First-principles data

- cubic perovskite KMnF$_3$: rev-vdW-DF2 formation energy from the elements -2.7 eV atom⁻¹
- CsSmGeSe$_4$ [No. 19]: r2SCANh atomic volume 32 Å3/atom; vs observed: volume 31.04 Å³/atom (298 K, diffraction)
- EuF2 [Fm-3m]: BEEF-vdW compression modulus 58 GPa; vs observed: bulk modulus 64.4 GPa (fluorite, 300 K, adiabatic, ultrasonic pulse)
- KF [Fm-3m]: r2SCAN0 (remark: without LO-TO splitting) highest Γ-point phonon frequency 197 cm-1; vs observed: highest zone-centre phonon 185.8 cm⁻¹
- C15 TaCo2 [Fd-3m]: vdW-DF3-opt2 local spin moment on Co 0.31 Bohr magnetons
- HT-lithium cobaltate: r2SCAN+U, harmonic (remark: without LO-TO splitting) highest Γ-point phonon frequency 616 cm-1; vs observed: highest zone-centre phonon 595 cm⁻¹ (rhombohedral layered, Raman spectroscopy)
- WOF$_4$ [No. 2]: r2SCAN0 formation energy from the elements -2.8 eV atom⁻¹; vs observed: WOF4 (C2/m): formation enthalpy -333.3 kcal/mol (298 K)
- beta-CoAl: GGA-PBEsol modulus of elasticity in shear (isotropic) 128 GPa, orientation-averaged Young's modulus 316 GPa, orientation-averaged Poisson's ratio 0.230, second-order elastic constant C$_{11}$ 326 GPa, second-order elastic constant C$_{12}$ 129 GPa, second-order elastic constant C$_{13}$ 129 GPa; vs observed: Young's modulus 294 GPa (B2)